Formula & Symmetry & Method & Result \\
\hline
BaC6 & P63/mmc & r²SCAN+rVV10 & cell volume per atom 12.1 Å³ per atom \\
tetragonal Nb4S4Ta(1 1 0) surface & No. 87 & r2SCAN & molecular H2 adsorption energy (DFT, r2SCAN) -0.34 eV \\
CaSiN2 & P212121 & PBEsol ΔSCF, scaled to measurement & E_abs(Ce³⁺, lowest 4f→5d) 2.75 eV; Ce³⁺ 5d → 4f emission band position 2.50 eV \\
orthorhombic Ru7Sb2Si2Zr4(1 1 1) surface & No. 35 & PBEsol & specific surface energy 1.72 J m⁻² \\
rhombohedral Ga24H2N27Zn3 & No. 160 & r2SCAN & volumetric mass density 5.94 g cm⁻³; formation energy ΔE_cp relative to the most competing phases 72 meV/atom; E_coh per atom 4.17 eV/atom; density of states at the Fermi level 0.15 per eV per atom \\
monoclinic Nb2O14Ti3W & No. 11 & r²SCAN+rVV10 & magnetization M 0.00 μ_B/atom \\
tetragonal InPt2Sm5 & No. 140 & r2SCAN & incompressibility 60 GPa \\
orthorhombic GeNb2O10Rb2Sr2 & No. 68 & r2SCAN & volumetric mass density 5.38 g cm⁻³; formation energy ΔE_cp relative to the most competing phases 21 meV/atom; E_coh per atom 5.70 eV/atom \\